First-principles data

MS0 gives Sn substituting for S in SO3 [P21/c] (1 in 8) (remark: doubtful) a theoretical largest E_g near the Fermi energy of 1.974 eV.

r2SCAN+rVV10 gives substitutional Ag on the Ge site (Ag(Ge)) in stannite Cu2HgGeS4 [I-42m, No. 121] (1 out of 5) a theoretical largest E_g near the Fermi energy of 0.291 eV and a theoretical gap between the highest occupied and lowest unoccupied levels of 0.000 eV. Measurements on undoped Cu2HgGeS4 (high-temperature orthorhombic, Pmn21) find a band gap of 1.6 eV.

RS-DDH gives clinopyroxene MgGeO3 a theoretical largest E_g near the Fermi energy of 5.967 eV and a theoretical gap between the highest occupied and lowest unoccupied levels of 5.967 eV. Measurements on MgGeO3 (Pbca) find an optical gap of 5.68 eV (polycrystal, 295 K, diffuse reflectance).

r2SCANh gives substitutional Re on the Si site (Re(Si)) in CdI2-type SiS2 (1 out of 24) a theoretical largest E_g near the Fermi energy of 1.453 eV, a theoretical gap between the highest occupied and lowest unoccupied levels of 1.453 eV, a net spin magnetisation per cell of 3 μ_B and a largest single-site spin moment (m_max) of 2.287 μ_B.

PBE0 predicts that substitutional Sb on the Bi site (Sb(Bi)) (6-fold site) in pilsenite (Bi4Te3) (doped with 6.25% antimony) (remark: doubtful) has a theoretical largest E_g near the Fermi energy of 0.640 eV and a theoretical gap between the highest occupied and lowest unoccupied levels of 0.640 eV.

BEEF-vdW gives LuSBr [Pmmn] a theoretical largest E_g near the Fermi energy of 2.932 eV and a theoretical gap between the highest occupied and lowest unoccupied levels of 2.932 eV.

SCAN gives triclinic Bi4Ta2O11 [P-1, No. 2] a theoretical largest E_g near the Fermi energy of 3.224 eV and a theoretical gap between the highest occupied and lowest unoccupied levels of 3.224 eV.

DFT-PBEsol gives substitutional Ga on the Cd site (Ga(Cd)) in chalcopyrite CdSiAs2 [I-42d, No. 122] (doped with 10% gallium) a theoretical largest E_g near the Fermi energy of 0.453 eV and a theoretical gap between the highest occupied and lowest unoccupied levels of 0.000 eV. Experiment gives undoped CdSiAs2 (chalcopyrite, I-42d) a band gap of 1.55 eV (298 K, direct).

DD-r2SCANH gives a neutral O interstitial in BaSrNCl [R3m] (28-atom cell) a theoretical largest E_g near the Fermi energy of 3.133 eV and a theoretical gap between the highest occupied and lowest unoccupied levels of 3.133 eV.

hybrid DFT (HSE06) gives a neutral K self-interstitial (K(i)) in trigonal K2AgCoH6 [P-3m1, No. 164] (30 atoms/cell) a theoretical largest E_g near the Fermi energy of 3.133 eV and a theoretical gap between the highest occupied and lowest unoccupied levels of 0.000 eV.

DD-r2SCANH gives a neutral Ti vacancy (V(Ti)) in monoclinic MgHfTi2O7 [C2, No. 5] (33 atoms/cell) a theoretical largest E_g near the Fermi energy of 3.765 eV, a theoretical gap between the highest occupied and lowest unoccupied levels of 3.765 eV, a net spin magnetisation per cell of 4 μ_B and a largest single-site spin moment (m_max) of 0.900 μ_B.

hybrid DFT (HSE06) predicts that AgInSTe [I212121] has a theoretical largest E_g near the Fermi energy of 1.158 eV and a theoretical gap between the highest occupied and lowest unoccupied levels of 1.158 eV.

hybrid DFT (HSE06) predicts that P substituting for S (2-fold site) in PtGeS2Se [C2/m] (8.33% P) has a theoretical largest E_g near the Fermi energy of 1.159 eV, a theoretical gap between the highest occupied and lowest unoccupied levels of 1.159 eV, a net spin magnetisation per cell of 1 μ_B and a largest single-site spin moment (m_max) of 0.469 μ_B.

hybrid DFT (HSE06) predicts that a neutral Ni vacancy (site 2 of 2) in SrNi2TeO6 [R3] (40-atom cell) has a theoretical largest E_g near the Fermi energy of 2.220 eV, a theoretical gap between the highest occupied and lowest unoccupied levels of 0.412 eV, a net spin magnetisation per cell of 0.000 μ_B and a largest single-site spin moment (m_max) of 1.707 μ_B.

HSEsol predicts that a neutral Te vacancy (V(Te)) (next to 3 In) in a sheet of InSbSeTe2 (35 atoms/cell) has a theoretical largest E_g near the Fermi energy of 0.924 eV.

HISS predicts that orthorhombic Mg25Mn2Se27 [Imm2, No. 44] (near pair) has a theoretical largest E_g near the Fermi energy of 3.654 eV, a theoretical gap between the highest occupied and lowest unoccupied levels of 3.654 eV, a net spin magnetisation per cell of 10 μ_B and a largest single-site spin moment (m_max) of 4.602 μ_B.